[DFT-PBEsol] PbGeSi₃ (#160): theoretical band gap = 0.00 eV
[DFT-PBEsol] LuSc₅N₆ (#164): C33 = 428.1 GPa, C44 = 160.9 GPa, VRH Poisson's ratio = 0.190, longitudinal sound speed in the polycrystalline material = 8.511 km/s, aggregate shear-wave velocity VS = 5.267 km/s, ΘD (elastic) = 767.4 K
[SG4] Cu₂GaAlO₄ (#51): me* = 0.54 m_0
[DFT-PBEsol] LiZnSBr (#156): ΘD (elastic) = 258.6 K
[PET-OMat-S (machine-learned potential)] ordered GdP₀.₇₅Sb₀.₂₅ (#65): cell volume per atom = 25.3 Å3/atom
[SOGGA11-X] α-quartz SiO2 (P3221), +1.5% uniaxial strain along [0001], other dimensions held: theoretical direct gap Eg,dir = 9.877 eV; vs experiment: unstrained SiO2 (P42/mnm): optical gap = 8.75 eV (single crystal, 290 K, optical absorption threshold)
[MACE-MPA-0 (machine-learned potential)] TaW4Ti (Cmm2) (remark: without LO-TO splitting): highest-frequency Γ mode without LO–TO splitting = 196 cm-1
[DFT (r2SCAN)] Ni₆In₂N (#225): incompressibility = 177 GPa